Calculated properties

Task: estimate the PBE0@PBE result for aluminum-site molybdenum (site 3 of 3) in ordered Al1.5Ga0.5O3 (R3) (on 1 of 12 sublattice sites) (remark: doubtful).
Answer: calculated widest gap near the Fermi level 3.800 eV
In experiments on Al1.5Ga0.5O3 (alloy, R-3c), the band gap is 7.88 eV (film, XPS energy-loss onset).

Task: estimate the r²SCAN result for the (11-20) surface of GeSi3 (R3m) (7.8 Å film, hydrogen-capped).
Answer: electron affinity 3.38 eV

Task: estimate the LDA result for the (110) face of zinc-blende GaP (d_slab = 5.8 Å).
Answer: electron affinity 5.29 eV
In experiments on the (110) surface of GaP (F-43m), the electron affinity is 3.74 eV ((110) face, photoemission ionisation energy less the band gap).

Task: estimate the PET-OMat-S (machine-learned potential) result for gallium-site silicon (next to 1 As and 3 P) in Ga2InPAs2 (P3m1) (on 1 of 8 sublattice sites).
Answer: substitution energy 1.09 eV

Task: estimate the GGA-PBE result for ThCr2Si2-type Co2SrP2 (I4/mmm).
Answer: magnetic moment 0.14 μB per atom

Q: What does GGA-PBE give for GaInCu2Se4 (I-4)?
A: The calculated gap between filled and empty levels is 0.025 eV.

Task: estimate the RPBE result for the (110) face of zinc-blende AlN (d_slab = 10.8 Å).
Answer: electron affinity 2.93 eV
In the lab, AlN (phase not stated) shows an electron affinity of 1.9 eV (clean surface, approximate).

Task: estimate the r2SCAN+rVV10 result for a sheet of beta-HfNBr (R-3m) (3 layers).
Answer: electron affinity 4.24 eV

Task: estimate the GGA-PBE result for the (010) face of SnCoNa2O4 (C2/m) (d_slab = 7.9 Å).
Answer: surface energy 0.82 J/m²

Q: What does GGA-PBEsol give for Co2Fe (Cmcm)?
A: The volume is 10.7 Å³ per atom.

Task: estimate the PET-OMAD-S (machine-learned potential) result for Mo3TaTi2 (Cmmm) (remark: without LO-TO splitting).
Answer: highest zone-center phonon 235 cm⁻¹

Task: estimate the GGA-PBEsol result for NiIrGe2 (P21/m).
Answer: calculated band gap 0.00 eV

Task: estimate the GGA-PBEsol result for tungsten-site molybdenum in δ-WN (doped with 5.56% molybdenum).
Answer: lattice constant a 2.847 Å, lattice constant c 2.870 Å, mean distance from the doped site to its 6 nearest neighbours 2.209 Å and change in volume per atom -0.025 %

Task: estimate the PBE+D3(BJ) result for SnSSe (Pm).
Answer: mean spacing of the layers 5.912 Å

Q: What does r²SCAN give for KAlTe2 (I4/mcm)?
A: The volume is 32.7 Å³ per atom.

Q: What does WC give for the (110) surface of TaNb3 (Fm-3m) (4.7 Å film)?
A: The density of states within about 0.2 eV of the Fermi level is 1.411 states/eV per atom.

Q: What does GGA-PBE give for the (100) face of NiBaS2 (P4/nmm) (d_slab = 4.4 Å)?
A: The calculated band gap is 0.00 eV.

Q: What does LDA give for ZnMgHgCdSe4 (Aem2) (remark: doubtful: it includes the strain energy of another functional's geometry)?
A: The formation energy is -0.62 eV per atom.

Task: estimate the GGA-PBE result for the (101) face of Mn2LaSi2 (I4/mmm) (d_slab = 3.7 Å).
Answer: magnetic moment 1.20 μB per atom

Q: What does PBE+D3(BJ) give for a sheet of LuVS6 (Pm) (2 layers)?
A: The density of states within about 0.2 eV of the Fermi level is 0.287 states/eV per atom.

Task: estimate the HSE result for the (11-20) face of Ga2BAs3 (P3m1) (d_slab = 7.7 Å).
Answer: ionization energy 5.40 eV

Q: What does LDA give for the (111) surface of RuGe2 (Fm-3m) (16.9 Å film)?
A: The density of states within about 0.2 eV of the Fermi level is 0.722 states/eV per atom.

Q: What does GGA-PBE give for silicon-site aluminum (site 2 of 2) in ordered Ge1.5Si1.5N4 (C2) (on 1 of 6 sublattice sites)?
A: The lattice constant a is 9.471 Å, the lattice constant b is 6.755 Å, the lattice constant c is 6.636 Å, the mean distance from the doped site to its 4 nearest neighbours is 1.891 Å and the change in volume per atom is 1.567 %.

Task: estimate the SevenNet-0 (machine-learned potential) result for CdAgLi2 (F-43m).
Answer: lowest optical phonon at the zone centre (negative if imaginary) 96.21 cm⁻¹